Computed values

According to r²SCAN+D3(BJ), paraelectric antimony sulfoiodide (uniaxial [010] strain of -1.2%) has a theoretical lowest direct bandgap of 2.022 eV. In experiments on unstrained SbSI (paraelectric, Pnma), the smallest direct gap is 1.88 eV (along c, 298 K, E parallel to c, absorption edge). At the DFT (LDA) level, scheelite-type sodium perrhenate (+3.6% (001) biaxial strain) shows a theoretical lowest direct bandgap of 3.656 eV. According to HSE06@PBE, SiGeO4 (I41md, tetragonal) (uniaxial ε_[001] = +2%, ε⊥ = 0) has a theoretical lowest direct bandgap of 4.612 eV. At the DFT (r2SCAN) level, HgSnS2 (P-6m2, hexagonal) shows a theoretical lowest direct bandgap of 0.299 eV. According to PBE0@PBE, InBN2 (R3m, rhombohedral) has a theoretical lowest direct bandgap of 2.450 eV. At the HSE06@PBE level, a 2D sheet of SnSe2 (tin diselenide) (strained -1.2% along both in-plane axes) shows a theoretical lowest direct bandgap of 1.745 eV. At the GW (G0W0@PBE) level, Sn2S3Se (Cm, monoclinic) (+1.5% (100) biaxial strain) shows a theoretical lowest direct bandgap of 1.673 eV. According to DFT (r2SCAN), SnSi2O6 (C2, monoclinic) (lattice parameters set to Si2GeO6 values) has a theoretical lowest direct bandgap of 4.027 eV. At the PBE0 level, perovskite-type RbNbO3 (Amm2) (-2.4% uniaxial strain along [001]) shows a theoretical lowest direct bandgap of 4.840 eV. At the HSE06@PBE level, Ga6AlInP8 (Pm, monoclinic) (uniaxial [010] strain of -0.8%) shows a theoretical lowest direct bandgap of 2.111 eV. At the hybrid DFT (HSE06) level, CuInSe2 (copper indium diselenide) (P-4m2, tetragonal) shows a theoretical lowest direct bandgap of 0.577 eV. When CuInSe2 (chalcopyrite, I-42d) is measured, the band gap is 1.02 eV (300 K). According to PBE0@PBE, Ge3N4 (germanium nitride) (I-43d, cubic) (external pressure of 2 GPa) has a theoretical lowest direct bandgap of 4.228 eV. At the optB88-vdW level, a 2D sheet of AlS (aluminum monosulfide) shows a theoretical lowest direct bandgap of 2.822 eV. At the DFT-PBEsol level, Sn2GeSiO8 (P2, monoclinic) shows a theoretical lowest direct bandgap of 2.056 eV. At the DFT (LDA) level, In2BrI (Cm, monoclinic) (+2% biaxial strain parallel to (001), zero out-of-plane strain) shows a theoretical lowest direct bandgap of 0.742 eV. At the DFT-PBE level, PtSnS3Se (P3m1, trigonal) shows a theoretical lowest direct bandgap of 1.236 eV. At the PBE0@PBE level, α-quartz SiO2 (P3221) shows a theoretical lowest direct bandgap of 8.604 eV. In the lab, SiO2 (P42/mnm) shows an optical gap of 8.75 eV (single crystal, 290 K, optical absorption threshold). At the DFT (r2SCAN) level, CdMg2ZnS3Se (Cm, monoclinic) (-2.4% (001) biaxial strain) shows a theoretical lowest direct bandgap of 2.642 eV. According to DFT-PBEsol, Ba3ZrHf2O9 (P4/mmm, tetragonal) (-0.5% (001) biaxial strain) has a theoretical lowest direct bandgap of 3.500 eV. According to PBE0, HAlO2 (Pmmn) has a theoretical lowest direct bandgap of 7.613 eV. According to DFT-PBEsol, Al3As2Sb (P3m1, trigonal) (+0.5% (10-10) biaxial strain) has a theoretical lowest direct bandgap of 0.602 eV. According to GFN1-xTB (tight binding), GeSi3 (P-4m2) (-1.5% biaxial strain in the (001) plane) (remark: doubtful: the gap is so narrow that the bands may be crossed or inverted) has a theoretical lowest direct bandgap of 0.436 eV. At the PBEsol+D3(BJ) level, CsAgO (I4/mmm, tetragonal) (initial space group I-4m2) shows a theoretical lowest direct bandgap of 1.432 eV. According to HSEsol, a 2D sheet of InAlO3 (lattice parameters set to GaAlO3 values) has a theoretical lowest direct bandgap of 2.759 eV.